formula, space group, case, method, remark, result, experimental value
monoclinic ZrO2, P21/c, -, rSCAN, -, calculated band gap 4.10 eV, band gap 5.5 eV
MgSnBi2, R3m, -, r2SCAN+D3(BJ), -, calculated band gap 0.00 eV, -
BiTe, R-3m, -, r2SCAN, -, DOS within ~0.2 eV of EF 0.657 states/eV per atom, -
Pb3Sn2ZnSe6, P4mm, -, r2SCAN, -, formation enthalpy -0.52 eV atom⁻¹, -
zinc-blende GaAs, -, -, PET-OMat-S (machine-learned potential), -, Hill-averaged shear modulus GH 38.15 GPa; Young's modulus E in the Hill approximation 94.18 GPa; C11 95.06 GPa; C12 41.02 GPa; C44 48.09 GPa; Poisson's ratio νH in the Hill approximation 0.234, "shear modulus 46.6 GPa, Young's modulus 117 GPa, C11 118.8 GPa (single crystal, 298 K, adiabatic), C12 53.4 GPa (300 K), C44 59.5 GPa (cubic), Poisson's ratio 0.24"
YScAl2N4, Pmm2, -, PBE, without LO-TO splitting, highest phonon wavenumber at q = 0 (without LO–TO splitting) 684 cm⁻¹, -
NbWMoSi6, Fmm2, -, rev-vdW-DF2, -, volume per atom 14.0 Å³/atom, -
Mn2AsCl, P4mm, ε_biax = +1.2% in the (001) plane, rev-vdW-DF2, -, cell parameter a 3.949 Å; cell length c 5.250 Å; theoretical density 4.466 g/cc; average nearest-neighbour interatomic distance 2.433 Å; shortest As–neighbor distance in the first coordination shell 2.458 Å; d_max from As to its first coordination shell 2.458 Å, -
NbMo, Pm-3m, -, r2SCAN, -, formation enthalpy -0.14 eV atom⁻¹, -
MgCuO2, P4mm, -, LDA, doubtful: it includes the strain energy of another functional's geometry, formation enthalpy -1.59 eV atom⁻¹, -
CoBi2O6, P42/mnm, using the CoSb2O6 cell parameters, rSCAN, -, DOS within ~0.4 eV of EF 0.204 states/eV per atom, -
ordered AgGa0.5Al0.5S2, I-4, -, PBEsol, -, harmonic mean of the directional hole effective masses 0.516 m_e; Hill-averaged shear modulus GH 21.49 GPa; Young's modulus E in the Hill approximation 58.74 GPa; C11 94.73 GPa; C12 65.71 GPa, -
TiSiO4, Cmmm, -, PBE+U, -, CBM effective mass 0.95 m_e, -
Ag5InSn2, Pmm2, at a pressure of 4 GPa, PBE+D3(BJ), -, DOS within ~0.2 eV of EF 0.274 states/eV per atom, -
MoO3, -, "sheet, +0.75% biaxial strain in its plane", PBEsol, -, harmonic mean of the directional hole effective masses 1.196 m_e; strain energy 0.614 meV atom⁻¹, -
anatase-type SnO2, I41/amd, -1.5% biaxial strain in the (100) plane, PBEsol, -, CBM effective mass 0.23 m_e, unstrained SnO2 (P42/mnm): electron mass 0.3 m_e (density-of-states)
Li2BiNbO6, Fm-3m, -, r2SCAN, doubtful, harmonic mean of the directional hole effective masses 1.550 m_e, -
wurtzite GaN, -, using the AlN cell parameters, PBE, without LO-TO splitting, highest phonon wavenumber at q = 0 (without LO–TO splitting) 749 cm⁻¹, "unstrained GaN (P63mc): highest zone-centre phonon 692 cm⁻¹ (300 K, inelastic x-ray scattering)"
InGaSe2, I222, +2% biaxial strain in the (001) plane, PBE, -, strain energy 3.471 meV atom⁻¹; ⟨σ∥⟩ (tension positive) 1.060 GPa, -
Cr2GeO4F2, Pnma, -, CHGNet 0.3.0 (machine-learned potential), not the ground state, Hill-averaged shear modulus GH 37.46 GPa; Young's modulus E in the Hill approximation 97.14 GPa; Poisson's ratio νH in the Hill approximation 0.296; longitudinal sound speed in the polycrystalline material 5.419 km s⁻¹; aggregate shear-wave velocity VS 2.915 km s⁻¹; Debye temperature from elastic constants 427.3 K, -
spinel CdAl2S4, -, -, PET-OMat-S (machine-learned potential), -, volume per atom 19.9 Å³/atom, CdAl2S4 (I-4): volume 22.82 Å³/atom (diffraction)
AuBiH4, Cmmm, at a pressure of 3 GPa, rev-vdW-DF2, -, DOS within ~0.2 eV of EF 0.244 states/eV per atom, -
CsKMgTe2, P-4m2, -, r2SCAN, -, harmonic mean of the directional hole effective masses 1.310 m_e; Hill-averaged shear modulus GH 6.83 GPa; Young's modulus E in the Hill approximation 18.44 GPa; C11 29.55 GPa; C12 14.66 GPa, -
ordered Co2Hf0.5Zr0.5Si2, Cmmm, ε_biax = +1.5% in the (001) plane, PBEsol, -, volume per atom 13.3 Å³/atom, -
TaAs2, C2/m, ε_biax = +0.8% in the (010) plane, PBEsol, -, strain energy 2.281 meV atom⁻¹; ⟨σ∥⟩ (tension positive) 2.624 GPa, -
TaVCN, R3m, -, PBE, -, volume per atom 10.1 Å³/atom, -
Ge4S7Se, P3m1, +3% biaxial strain in the (0001) plane, HSE06, -, calculated band gap 0.77 eV, -
TiPdGe, P-62m, -, PBEsol, -, DOS within ~0.2 eV of EF 0.490 states/eV per atom, -
LiNaO, P4/nmm, -, PBEsol, doubtful, harmonic mean of the directional hole effective masses 1.420 m_e, -
HfPtSe3Te, P3m1, +2% biaxial strain in the (0001) plane, TPSS, -, DOS within ~0.2 eV of EF 0.201 states/eV per atom, -
PtCu4, R-3m, -, EAM (force field), without LO-TO splitting, highest phonon wavenumber at q = 0 (without LO–TO splitting) 263 cm⁻¹, -
ZrPtS2Se2, P3m1, -, optB88-vdW, doubtful: it includes the strain energy of another functional's geometry, formation enthalpy -1.00 eV atom⁻¹, -